Computed values

PET-OMat-S (machine-learned potential) gives rhombohedral ordered Mg₀.₆Hg₀.₄S₀.₂Te₀.₈ (space group R3m) (+1% uniaxial deformation along [11̄00]) an energy relative to the unstrained cell of 0.425 meV/atom and a uniaxial stress, positive in tension of 0.390 GPa.
HSE06 predicts that monoclinic Ag₃P₁₁ (space group Cm) (biaxially strained by -4.5% in the (001) plane) has a theoretical band gap of 1.3 eV.
PBEsol+SOC predicts that PdCoCu4 (space group Pmmm) has a net moment of 0.2 μB/atom.
MACE-MPA-0 (machine-learned potential) predicts that orthorhombic Ag₃ClI₂ (space group Imm2) (remark: without LO-TO splitting) has a top optical phonon of 155 cm-1.
Measurements on RbAlF4 (P4/mbm) find a volume of 13.84 Å³/atom (diffraction). PBEsol predicts that tetragonal RbAlF₄ (space group P4/mbm) has a volume of 14 Å³/atom.
WC predicts that orthorhombic PtSi₄ (space group Ccce) has a theoretical band gap of 0.0 eV.
MACE-MPA-0 (machine-learned potential) gives Ba2SrTi3O9 (space group Amm2) an energy of formation of -3.2 eV/atom.
PBEsol+D3(BJ) predicts that tetragonal CsNa₂SbSe₄ (space group I4̄2m) (+1.6% uniaxial deformation along [100]) has a hole mass (harmonic mean over directions) of 3.200 m_e.